rSCAN run on cubic niobium carbide finished: average volume per atom = 11 Å³ per atom; vs measured: volume = 11.16 Å³/atom (diffraction)
MACE-MPA-0 (machine-learned potential) run on Ga2InAlAs4 (space group P3m1) finished: ΔE_f = -0.3 eV/atom
PBE run on AlLaSi (space group I41md), (001) biaxial strain, ε = +1% finished: strain component in the direction normal to (001) = -0.547 %
PBEsol run on InMnO3 (space group Pnma) finished: ΔE_f = -1.6 eV/atom
LDA run on Heusler TiCo2Mn (space group Fm-3m), +1.2% shear strain between [110] and [001] finished: density of states within about 0.2 eV of the Fermi energy = 0.482 states/eV per atom, average v_F = 2.980 10⁵ m/s, degree of spin polarisation around E_F = 64.21 %, highest spin moment of any atom = 3.379 μB
r2SCAN+rVV10 run on BaCuO4Zr (space group I4mm), 8 GPa finished: calculated electronic band gap = 0.0 eV
WC run on Al2LaO6Y (space group Imm2) finished: calculated direct band gap = 4.117 eV
B3LYP run on Cl6Rb3Sc (space group Fm-3m) finished: calculated direct band gap = 5.983 eV